Computed values

- Si2CGe (space group P-4m2, #115), -2% biaxial strain in the (001) plane: PET-OMat-S (machine-learned potential) strain energy 5.527 meV per atom, average in-plane stress (σ_xx + σ_yy)/2 (tensile > 0) -2.981 GPa
- gallium aluminum oxide GaAl3O6 (space group R-3, #148), -3% uniaxial strain along [0001]: GGA-PBE calculated energy band gap 4.92 eV [measured: GaAl3O6 (alloy, R-3c): band gap 7.88 eV (film, XPS energy-loss onset)]
- hexagonal barium iodide: r2SCAN+D3(BJ) V/N 42.1 Å3/atom [measured: BaI2 (Pnma): volume 42.18 Å³/atom (diffraction)]
- copper gold oxide CuAuO2 (space group R-3m, #166): GGA-PBE V/N 14.7 Å3/atom